DFT results

## CsN [Immm, no. 71]
r2SCAN results
volume per atom: 30 A^3/atom

## pyrite-type RhTe2
r2SCAN+rVV10 results
volume per atom: 23 A^3/atom
experimental value: volume 22.27 Å³/atom (diffraction)

## rhombohedral Bi [R-3m, no. 166]
r2SCAN+rVV10 results
volume per atom: 36 A^3/atom
experimental value: volume 35.07 Å³/atom (78 K, diffraction)

## AlFeMn [P4/nmm, no. 129]
r2SCAN results
volume per atom: 13 A^3/atom